formula	space group	system	method	remark	result	measured
Al4RhEuSiGe	I4/mmm	-	MACE-MPA-0 (machine-learned potential)	-	formation energy -0.6 eV per atom	-
BaZrP2	R-3m	(11-20) surface, 3.9 Å film	hybrid DFT (HSE06)	doubtful: it includes the strain energy of another functional's geometry	surface energy 0.6 J/m²	-
Ti2VO6	P42/mnm	neutral V vacancy, 36-atom cell	hybrid DFT (HSE06)	-	computed widest gap near the Fermi level 1.934 eV; computed gap between filled and empty levels 0.000 eV; largest spin moment on one atom 0.112 μB	-
Cu3PS4	P-43m	neutral S(Cu), 32 atoms per supercell	DFT (r2SCAN)	-	density of states within about 0.4 eV of the Fermi level 0.289 states/eV per atom	-
NiPd3Se6	R3	S(Se) (site 1 of 2), site fraction 1/24	PET-MAD-S 1.6 (machine-learned potential)	-	substitution energy 0.0 eV	-
Zn2YbAs2 (11-20)	P-3m1	thickness t = 6.2 Å	DFT-PBEsol	-	computed band gap 0.0 eV	-
Ga2In2P3As	Amm2	neutral P(In), 32 atoms per supercell, pure elements as reference	DFT-PBEsol	-	formation energy 2.1 eV	-
GaY2Si2	P4/mbm	neutral v(Y), 30 atoms per supercell, pure elements as reference	DFT-PBEsol	doubtful	formation energy 3.5 eV	-
MoReV2S8	Pmm2	neutral Mo(i), 24 atoms per supercell	DFT (r2SCAN)	-	density of states within about 0.4 eV of the Fermi level 0.256 states/eV per atom; spin polarisation near the Fermi level 26.40 %; net spin moment of the cell 4.017 μB; largest spin moment on one atom 2.122 μB	-
CoPd2Ni5	Immm	-	PET-OMat-S (machine-learned potential)	-	volume 12 Å³ per atom	-
InSbGeTe4	-	sheet	DFT (r2SCAN)	-	lattice constant a 4.266 Å; height between the outermost atoms 10.58 Å	-
Ga4InP4Sb	Cm	-	PET-OMat-S (machine-learned potential)	-	volume 24 Å³ per atom	-
SnInYBr6	P312	neutral v(Br), 27 atoms per supercell	DSH	doubtful	computed widest gap near the Fermi level 2.446 eV	-
Cu2BaSi (11-20)	P63/mmc	thickness t = 10.3 Å	SG4	doubtful: it includes the strain energy of another functional's geometry	surface energy 1.0 J/m²	-
WNbTa2C3 (11-20)	R3m	thickness t = 6.2 Å	vdW-DF-cx	-	density of states within about 0.2 eV of the Fermi level 0.600 states/eV per atom	-
RhCaP (110)	I41md	thickness t = 10.2 Å	DFT (r2SCAN)	-	work function 3.7 eV	-
UOTe	P4/nmm	neutral v(U), 24 atoms per supercell	hybrid DFT (HSE06)	doubtful	density of states within about 0.4 eV of the Fermi level 0.265 states/eV per atom; spin polarisation near the Fermi level 6.30 %	-
Sn5S8Se2	P-3m1	Br(S) (site 3 of 4), site fraction 1/24	r2SCAN+D3(BJ)	doubtful	substitution energy 0.2 eV	-
RhAsTe (001)	P213	thickness t = 9.2 Å	DFT-PBEsol	-	work function 4.8 eV	-
CsRbTlBi	-	(010) film, about 9 Å thick (on the ordered crystal's own axes), with Na for the outermost Rb	hybrid DFT (HSE06)	-	computed band gap 0.3 eV	-
Sr2V2O7	C2/m	Nb substituting for V, 1 in 6	r2SCAN+rVV10	-	computed widest gap near the Fermi level 3.764 eV; computed gap between filled and empty levels 3.764 eV	undoped Sr2V2O7 (P-1): band gap 2.97 eV (powder, UV-visible absorption edge)
AlAuV4C2	P-6m2	-	DFT (r2SCAN)	-	lattice constant a 2.916 Å; lattice constant c 13.16 Å; density 7.741 g/cm³; mean distance to the nearest neighbour 2.194 Å; shortest distance between two atoms 1.996 Å	-
Fe5Co	P-3m1	(11-20) surface, 4.0 Å film	hybrid DFT (HSE06)	-	computed band gap 0.0 eV	-
Rb2Cs3I5	-	(100)-oriented film, roughly 8 Å in thickness, a {211} face of the cubic parent, outermost cesium substituted with thallium	DFT (r2SCAN)	-	electron affinity 3.2 eV	-